According to MACE-MPA-0 (machine-learned potential), MnP-type nickel monogermanide (+1.6% strain applied along the [100] axis) has an average volume per atom of 13.7 Å³ per atom. Experimentally, unstrained NiGe (Pnma) has a volume of 13.40 Å³/atom (diffraction).

At the DFT-PBEsol level, Au3Cu3Sn2 (Pm) shows an average volume per atom of 16.6 Å³ per atom.

According to DFT-PBE, strontium hafnium oxide (Imma) (+1.5% equibiaxial strain in (001)) has an average volume per atom of 14.3 Å³ per atom.

At the DFT-PBEsol level, SnSiGe2 (P3m1) shows an average volume per atom of 24.7 Å³ per atom.

According to DFT-PBE, MgPb2Hg3S6 (P4/mmm) has an average volume per atom of 23.1 Å³ per atom.

According to Stillinger-Weber (force field), CdZnTe2 (P3m1) has an average volume per atom of 31.0 Å³ per atom.

According to PET-OMAD-S (machine-learned potential), CsCl-type LiMg (P = 3 GPa) has an average volume per atom of 17.9 Å³ per atom.

According to DFT-PBEsol, HfZrS4 (R-3m) has an average volume per atom of 18.3 Å³ per atom.

At the r2SCAN+rVV10 level, Ti2Nb2MoC5 (R-3m) shows an average volume per atom of 10.6 Å³ per atom.

At the r2SCAN+rVV10 level, KLaTe2 (R-3m) (-3% uniaxial strain along [1-100]) shows an average volume per atom of 38.0 Å³ per atom. In experiments on unstrained KLaTe2 (R-3m), the volume is 38.36 Å³/atom (diffraction).

According to DFT-PBE, TaNb3O8 (Pmmm) has an average volume per atom of 12.0 Å³ per atom.

At the DFT-PBE level, TaCuAl2 (I4/mmm) shows an average volume per atom of 15.6 Å³ per atom.

According to DFT-PBE, FeCoPtNi (Pmmm) (+1% biaxial strain in the (001) plane) has an average volume per atom of 12.6 Å³ per atom.

At the SevenNet-l3i5 (machine-learned potential) level, Ti4CoNiCu2 (P4mm) (+2.4% equibiaxial strain in (110)) shows an average volume per atom of 14.4 Å³ per atom.

At the DFT (LDA) level, Sr2HfTiO6 (P4/mmm) (P = 12 GPa) shows an average volume per atom of 11.8 Å³ per atom.

At the optB88-vdW level, CaB2SnO6 (R-3) shows an average volume per atom of 11.3 Å³ per atom. Experiment gives it a volume of 10.96 Å³/atom (diffraction).

At the rVV10 level, AgScSb2O7 (I-4m2) (P = 2.5 GPa) shows an average volume per atom of 14.2 Å³ per atom.

At the rigid-ion Morse (force field) level, Mg2ZnO3 (P3m1) (+1.6% equibiaxial strain in (0001)) shows an average volume per atom of 11.9 Å³ per atom.

According to PBE+D3(BJ), InGaSeTe (R3m) (+1.2% equibiaxial strain in (0001)) has an average volume per atom of 30.0 Å³ per atom.

According to SevenNet-0 (machine-learned potential), CdZn9 (Amm2) (+1.5% equibiaxial strain in (001)) has an average volume per atom of 16.1 Å³ per atom.

According to SevenNet-l3i5 (machine-learned potential), α-cristobalite silicon(IV) oxide (P41212) (P = 8 GPa) has an average volume per atom of 11.5 Å³ per atom. As measured, SiO2 (P41212) at ambient pressure has a volume of 14.36 Å³/atom (301 K, diffraction).

At the PBE+SOC level, cubic barium titanium oxide (Pm-3m) shows an average volume per atom of 13.1 Å³ per atom. When it is measured, the volume is 12.87 Å³/atom (diffraction).

At the DFT-PBE level, PdO2 (I41/amd) (-1% uniaxial strain along [001]) shows an average volume per atom of 12.8 Å³ per atom.

According to DFT-PBEsol, Al7P6As (Cm) has an average volume per atom of 20.8 Å³ per atom.

At the DFT-PBEsol level, CdZn3Se4 (P-43m) shows an average volume per atom of 23.7 Å³ per atom.

At the MACE-MPA-0 (machine-learned potential) level, dicesium selenide (P63/mmc) shows an average volume per atom of 43.8 Å³ per atom.

According to DFT-r2SCAN, Ta3Mo5 (Pmmm) (-1.5% equibiaxial strain in (010)) has an average volume per atom of 16.2 Å³ per atom.

According to PBE+U, neodymium orthovanadate (I41/amd) has an average volume per atom of 15.0 Å³ per atom. Experiment gives it a volume of 14.39 Å³/atom (diffraction).

According to MACE-MPA-0 (machine-learned potential), Sn4PbGe3 (Pm) has an average volume per atom of 31.3 Å³ per atom.

According to LAK, PbSn3Ge4 (Amm2) has an average volume per atom of 31.6 Å³ per atom.

At the DFT-PBEsol level, titanium(III) orthophosphate (Cmcm) (-0.5% equibiaxial strain in (010)) shows an average volume per atom of 10.6 Å³ per atom. Experimentally, unstrained TiPO4 (Cmcm) has a volume of 11.09 Å³/atom (diffraction).

At the DFT-r2SCAN level, ZrTiTa2Si2 (Amm2) (P = 9 GPa) shows an average volume per atom of 16.0 Å³ per atom.